Within PET-MAD-S 1.6 (machine-learned potential), monoclinic InGaAl2O6 [Cm] ((001) biaxial strain, ε = -0.5%) is found to have a mean atomic volume of 10.3 Å³ per atom.

Within GFN1-xTB (tight binding), In4PAs2Sb [Amm2] is found to have a mean atomic volume of 29.2 Å³ per atom.

Mg2ZrSiO6 [R3] was studied in SevenNet-0 (machine-learned potential), where its modulus of rigidity (Hill average) equals 79.49 GPa, its Young's modulus (Voigt–Reuss–Hill average) equals 201.2 GPa, its elastic stiffness coefficient c11 equals 308.9 GPa, its elastic stiffness coefficient c12 equals 133.1 GPa, its elastic stiffness coefficient c13 equals 67.00 GPa and its elastic stiffness coefficient c33 equals 193.5 GPa.

Within PBE, trigonal SnSiO4 [P321] is found to have a mh* (harmonic average over directions) of 1.581 m₀.

monoclinic Mg3Zn5O8 [Pm] was studied in PBE, where its E_f equals -1.88 eV atom⁻¹.

Within PBEsol, a free-standing 2D crystal of PtSe2 (in-plane uniaxial ε = +2.4%, ⊥ shortest lattice translation, other dimensions kept constant) is found to have a conduction band minimum below the vacuum level of 4.42 eV.

monoclinic HfZr2TiSi4 [Pm] ((100) biaxial strain, ε = +1.6%) was studied in PBEsol, where its DOS near EF (about ±0.2 eV) equals 0.267 states/eV per atom, its total energy per atom referenced to zero strain equals 7.772 meV per atom and its mean biaxial stress (tension positive) equals 4.888 GPa.

monoclinic PtPdCo2 [C2/m] was studied in LDA, where its magnetic moment per atom equals 1.05 μB per atom.

In the lab, SiO2 (C2221) shows a volume of 15.08 Å³/atom (diffraction). Within PET-OMat-S (machine-learned potential), orthorhombic tridymite (SiO2) [C2221] is found to have a mean atomic volume of 15.6 Å³ per atom.

As measured, unstrained CuInSe2 (chalcopyrite, I-42d) has a density of 5.77 g/cm³. Within PBE, CuInSe2 [Pmn21] (+2% biaxial strain in the (010) plane) is found to have a lattice parameter a of 4.276 Å, a b of 8.239 Å, a lattice parameter c of 5.959 Å, a theoretical density of 5.321 g/cm^3, an average nearest-neighbor distance of 2.509 Å and a minimum first-shell distance around Se of 2.455 Å.

Within PBE, tetragonal YNiB4 [I4/mmm] is found to have an E_f of -0.58 eV atom⁻¹.

Within HSE03, TiSnO4 [Pnc2] (-2.4% uniaxial strain along [010], other dimensions held) is found to have a calculated Eg^dir of 4.316 eV.

orthorhombic Co2Ni3Si10 [Immm] was studied in PET-OMat-S (machine-learned potential), where its mean atomic volume equals 13.0 Å³ per atom.

cubic TiTaC2 [Fd-3m] was studied in PBE (remark: doubtful: it includes the strain energy of another functional's geometry), where its relative energy vs. R-3m ordering equals 0.081 meV per atom.

rhombohedral TiWN2 [R-3m] was studied in PBE, where its DOS near EF (about ±0.2 eV) equals 0.545 states/eV per atom.

Within PET-OMat-S (machine-learned potential), orthorhombic Ga2AlAs3 [Imm2] ((001) biaxial strain, ε = +1.6%) is found to have a wavenumber of the lowest-lying optical phonon at the Brillouin zone centre (negative if imaginary) of 77.49 cm^-1.